Calculated properties

hexagonal YPtSn in P-62m, hexagonal; DFT-r2SCAN; mean atomic volume: 21.7 A^3/atom
orthorhombic CrFeB3 in Cmcm, orthorhombic; DFT-r2SCAN; mean atomic volume: 7.8 A^3/atom
(C3H7ON)(CH4ON2)3 in P-1; r2SCAN+rVV10; mean atomic volume: 8.8 A^3/atom [expt.: volume 9.58 Å³/atom (150 K, diffraction)]
tetragonal Pt6Sb in P4/mmm, tetragonal; DFT-r2SCAN; mean atomic volume: 17.0 A^3/atom
CuFe7O12 in C2; r2SCAN+U; mean atomic volume: 10.8 A^3/atom
orthorhombic Na2BaHgP2 in Pmc21, orthorhombic; r2SCAN+rVV10; mean atomic volume: 25.3 A^3/atom
AgCaScTe3 in Cmcm; r2SCAN+rVV10; mean atomic volume: 27.5 A^3/atom
tetragonal LiTlCl4 in P-42c, tetragonal; DFT-HSE06; mean atomic volume: 31.1 A^3/atom